Simulation summary

Calculations on Rb2TeCl4Br2 [I4/mmm] with LDA yield a hole mass (harmonic mean over directions) of 1.470 m_e.
Calculations on CoNiSn [P-62m] with MACE-MPA-0 (machine-learned potential) yield a volume of 14.2 Å³ per atom. Experiment gives CoNiSn (P63/mmc) a volume of 12.76 Å³/atom (diffraction).